DFT results

CuTaS3 [Pnma] was studied in r2SCAN0 (remark: doubtful: the step to a band edge, which was taken from another method's bands, may not hold here), where its calculated band gap equals 1.99 eV. Experiment gives CuTaS3 (Pnma) an optical gap of 1.0 eV (roughly, at an unstated temperature, by diffuse reflectance, on a powder).
Cd3ZnS4 [P-43m] was studied in PBE+D3(BJ), where its volume equals 23.5 Å³ per atom.
Within PBEsol, Pd3Nb2Se8 [Pbam] (-3.6% uniaxial strain along [100]) is found to have a volume of 21.5 Å³ per atom.
Within LDA, a two-dimensional structure of GeS (+1.2% biaxial strain in its plane) is found to have an electron affinity of 3.83 eV.